Crystal; Symmetry; System; experimental value; Method; Remark; Calculated band gap [eV]
Nb3Te4; P63/m; (0001) surface, 5.4 Å film; bulk Nb3Te4 (Nb3Te4 type, P63/m): band gap = 0 eV (a metal, no gap); r²SCAN+rVV10; -; 0.00
NaBiF6 (sodium hexafluorobismuthate); Fm-3m, #225; -; -; HSE06@PBE; -; 5.23
Fe2SSe; -; sheet; -; rSCAN; doubtful; 0.00
GeSc2Te3S; Imm2, #44; -; -; PW91; doubtful: so small a gap may close between the k-points; 0.04
LiBC5; Amm2, #38; -; -; r²SCAN; -; 0.00
Ba4Zn3CdO4Se4; Pm, #6; -; -; HSE03; -; 1.34
(0 0 1) Ge2Si3 surface; C2/m, #12; hydrogen-terminated film, 16.1 Å thick; -; GGA-PBEsol; -; 0.89
LaPt2GeSi; P4/nmm, #129; -; -; GGA-PBEsol; -; 0.00
(1 1 0) zinc-blende indium monoantimonide surface; -; 6.9 Å slab; bulk InSb (sphalerite, F-43m): band gap = 0.17 eV (300 K, direct); DFT-LDA; doubtful: the gap is so narrow that the bands may be crossed or inverted; 0.03
ScGe2SbSe5; P3m1, #156; -; -; r²SCAN; -; 0.69
Ga4TeSe3; Cm, #8; two-dimensional (2D) nanosheet, 1 ML; -; DFT-LDA; -; 1.51
(0001) corundum-type diindium trioxide surface; -; 14.6 Å slab; bulk In2O3 (rhombohedral (corundum-type), from the matched diffraction card and hexagonal indexing, R-3c): optical gap = 3.08 eV (powder, UV-visible absorption); revPBE+D3(BJ); -; 1.32